Simulation summary

compound; space group; system; method; remark; result; experimental value
Pt2SiGe3; P3m1; -; r2SCAN; -; mean atomic volume 21 A^3/atom; -
K₂BaSrI₆; C2/m, no. 12; -; PBEsol; -; E_form -1.8 eV atom⁻¹; -
Ir₅Al₄Ge; P4/mmm, no. 123; -2% axial strain in the [110] direction; r2SCAN; "doubtful: the k-mesh, or the interpolation on it, may be too coarse; without LO-TO splitting"; maximum zone-center phonon frequency (no LO-TO splitting) 432 1/cm; -
AlZr₃; P-6m2, no. 187; -; LDA; -; mean atomic volume 21 A^3/atom; AlZr3 (Pm-3m): volume = 21.18 Å³/atom (diffraction)